Calculations on Tl2WO4 in P-3m1 with r²SCAN yield a theoretical density of 7.79 g/cm3, a formation energy with respect to competing phases of 10 meV/atom and a crystal binding energy relative to isolated atoms of 5.11 eV per atom. When Tl2WO4 (hexagonal) is measured, the density is 7.854 g/cm³.

Calculations on BaBiPt in P6̄m2, No. 187 with PBEsol, harmonic yield a lowest Γ-point optical phonon frequency (PBEsol, negative if imaginary) of 55 cm^-1, a PBEsol maximum zone-center phonon frequency without the nonanalytic term of 144 cm^-1, a PBEsol frequency of the softest cell-doubling mode (negative values denote imaginary modes) of 17 cm^-1 and a maximum lattice vibrational frequency at the PBEsol level of 148 cm^-1.

Calculations on Cs2Sn2S5 in C2/c with HSE06 yield a computed min. direct gap of 2.98 eV.

With r²SCAN+rVV10, we obtain for C₂HgIr₂La₃ in Pmmm, No. 47 a theoretical density of 9.93 g/cm3, a formation energy with respect to competing phases of -31 meV/atom, a crystal binding energy relative to isolated atoms of 6.12 eV per atom and a DOS at EF of 0.39 per eV per atom.

Calculations on ScInBr6 in R3 with HSE06 yield a computed min. direct gap of 3.78 eV.

Calculations on Ga₃V in I4/mmm, No. 139 with r²SCAN yield a V/N of 14.4 Å^3/atom.

With r²SCAN, we obtain for Al₄CrH₅O₁₀ in Cm, No. 8 an enthalpy of formation of -2.36 eV per atom.

Calculations on HgLi₂Na₅ in P4/mmm, No. 123 (element: O) with the filling of voids (a learned potential's choice of filling) yield an oxygen uptake in atoms per formula unit of 2.

Calculations on InLiMg₃Te₄ in P3m1, No. 156 with r²SCAN+rVV10 yield an enthalpy of formation of -0.87 eV per atom.

Calculations on AlC₂Ca₂Cu in Ibam, No. 72 with r²SCAN+rVV10 yield an enthalpy of formation of 0.11 eV per atom.

Calculations on InLaS₄Si in P2₁, No. 4 with r²SCAN yield an enthalpy of formation of -1.36 eV per atom.

Calculations on Cs₂F₆GaLi in Fm3̄m, No. 225 with r²SCAN yield a computed Eg of 7.14 eV.

With r²SCAN, we obtain for RuSb in Pnma a V/N of 18.5 Å^3/atom. In experiments on RuSb (Pnma), the volume is 18.15 Å³/atom (diffraction).

Calculations on Li8Y in I4/mmm (element: Y) with a learned potential, harmonic, on a structure that the potential relaxed and DFT didn't yield a wavenumber of the lowest-lying q = 0 optical phonon computed with an ML potential (negative for an unstable mode) of 38 cm^-1, a MLIP highest zone-center phonon frequency without the non-analytical correction of 363 cm^-1, a lowest phonon frequency at cell-doubling wavevectors from a machine-learning potential (negative if imaginary) of 27 cm^-1, a largest imaginary phonon frequency from a machine-learning potential (given as negative, 0 if none) of 0 cm^-1, an upper limit of the phonon spectrum predicted by an ML potential of 363 cm^-1 and a first moment of the normalised phonon DOS from a machine-learned potential of 204 cm^-1.

Calculations on TbNbO4 in C2/c with PBEsol, quasi-harmonic to first order yield an αL (directional mean, 300 K, PBEsol) of 9.0 ppm/K, an average linear thermal expansion coefficient from 300 to 1000 K calculated with PBEsol of 10.2 ppm/K, an average Grüneisen parameter at 300 K (PBEsol) of 1.56 and a (∂P/∂T)_V at 300 K from PBEsol of 4.03 MPa/K.

With r²SCAN, we obtain for CrH₃K in Pm3̄m, No. 221 a site magnetic moment (max.) of 2.98 μB, a volume magnetization μ0M of 0.80 T, an absolute value of the spin polarization at EF of 100 % and an energetic preference for ferromagnetism over the lowest-lying alternative ordering of 114 meV per magnetic atom.

Calculations on Br₄PdRb₂ in P4/mmm, No. 123 with r²SCAN+rVV10 with independent particles and HSE06's gap, at long wavelengths yield an IPA birefringence Δn(0) in the static limit of 0.240 and a static refractive index in the independent-particle approximation of 1.79.

With r²SCAN, we obtain for SnTe₂ in P3̄m1, No. 164 a computed Eg of 0.00 eV.

Calculations on BaS2 in C2/c (temperature: 300) with Boltzmann equation in PBEsol yield a directionally averaged lattice thermal conductivity κl at 300 K from the phonon BTE with PBEsol force constants of 2.45 W/m·K, a PBEsol Boltzmann-transport lattice thermal conductivity κl along the lowest-κ direction at 300 K of 2.07 W/m·K, a κL,max/κL,min at 300 K from the PBEsol phonon BTE of 1.30, a mean relative phonon linewidth at 300 K (BTE, PBEsol) of 2.9 % and a coherence fraction κC/κL at 300 K (PBEsol, BTE) of 4 %.

Calculations on Cl₆LaPr in P6̄, No. 174 with r²SCAN+rVV10 yield a V/N of 26.0 Å^3/atom.

Calculations on ScNbN2 in P63/mmc with PBEsol, at 300 K with vibrations yield a PBEsol volume at 300 K including vibrational effects of 10.67 Å^3/atom.

Calculations on NaSb in P4/mmm, No. 123 (wavelength: 288, thickness: 10) with r²SCAN, from the optical spectrum yield an intraband plasma frequency of 7.59 eV.

Calculations on wurtzite-derived orthorhombic N₂SnZn in Pna2₁, No. 33 (temperature: 300) with Boltzmann equation in PET-MAD, on a structure that the potential relaxed and DFT didn't yield a wave-like tunneling fraction of κL at 300 K from the Boltzmann transport equation with a machine learning potential of 0.0 %, a MLIP-BTE ratio of four-phonon to total scattering for heat-conducting modes at T = 300 K of 5 % and a mean free path above which phonons carry half of the heat at 300 K (Boltzmann transport, machine-learned potential) of 247.6 nm.

Calculations on Ga₅O₁₂Sc₃ in Ia3̄d, No. 230 with r²SCAN, of the electrons alone, at long wavelengths yield a refractive index of 2.046 and a birefringence of 0.000.